tantalum disulphide (R-3m) by rev-vdW-DF2 → cell volume per atom 19.7 Å3/atom; vs expt.: TaS2 (Fmm2): volume 35.06 Å³/atom (diffraction)
Heusler Au2ZrIn (Fm-3m) by r²SCAN+rVV10 → cell volume per atom 19.1 Å3/atom; vs expt.: volume 19.05 Å³/atom (diffraction)
Eu2TiO4 (I4/mmm) by r2SCAN → cell volume per atom 13.3 Å3/atom
CeCu2O3 (P63cm) by r2SCAN → cell volume per atom 15.9 Å3/atom